DFT results

compound  space group  system  theory  remark  result  experiment
CoTiSi  Pnma, #62  -  MACE-MPA-0 (machine-learned potential)  -  volume 13.1 Å³/atom  -
Mn2SeTe  P-6m2  -  AM05  -  net magnetic moment 0.00 μB/atom  -
Ga2ScN3  P3m1, #156  -  DFT (LDA)  -  shear modulus (Hill average) 73.53 GPa; Young's modulus (Hill average) 194.2 GPa; elastic constant C11 302.1 GPa; elastic constant C12 123.1 GPa; elastic constant C13 116.3 GPa  -
MoW2O9  Cmmm, #65  -1.5% [001] uniaxial strain  DFT-PBE  -  energy relative to the unstrained cell 6.558 meV/atom; uniaxial stress, positive in tension -9.521 GPa  -
ordered Al0.75In0.25N  Pm-3m, #221  -  DFT (LDA)  doubtful: it includes the strain energy of another functional's geometry  formation energy -0.97 eV/atom  -
BiSrSi2  P4/mmm, #123  pressurized to 0.5 GPa  revPBE  -  density of states within about 0.2 eV of the Fermi level 0.607 states/eV per atom  -
Ti2HfSiO8  Pm, #6  +1.5% [010] uniaxial strain  DFT-r2SCAN  -  lattice constant a 4.525 Å; lattice constant b 3.008 Å; lattice constant c 9.104 Å; density 5.768 g/cm³; mean distance to the nearest neighbour 1.895 Å; shortest distance from Si to its first shell of neighbours 1.735 Å  -
tetragonal bismuthyl chloride  -  -  PBEsol0  -  computed band gap 4.23 eV  band gap 3.19 eV
GeRuSe4  Cmmm, #65  pressurized to 2 GPa  DFT-PBE  -  lattice constant a 8.198 Å; lattice constant b 8.183 Å; lattice constant c 3.926 Å; density 6.173 g/cm³; mean distance to the nearest neighbour 2.488 Å; shortest distance from Ru to its first shell of neighbours 2.472 Å  -
Sn7C  P-43m  -  PET-MAD-S 1.6 (machine-learned potential)  -  volume 29.5 Å³/atom  -
rock-salt NaBr  Fm-3m  -2.4% biaxial strain in the (001) plane  AM05  -  volume 26.0 Å³/atom  unstrained NaBr (Fm-3m): volume 26.64 Å³/atom (diffraction)
RuNi3Ge3Si  Pm  +2.4% biaxial strain in the (001) plane, other dimensions held  DFT-PBEsol  -  mean distance to the nearest neighbour 2.374 Å; shortest distance from Ni to its first shell of neighbours 2.303 Å; longest distance from Ni to its first shell of neighbours 2.945 Å  -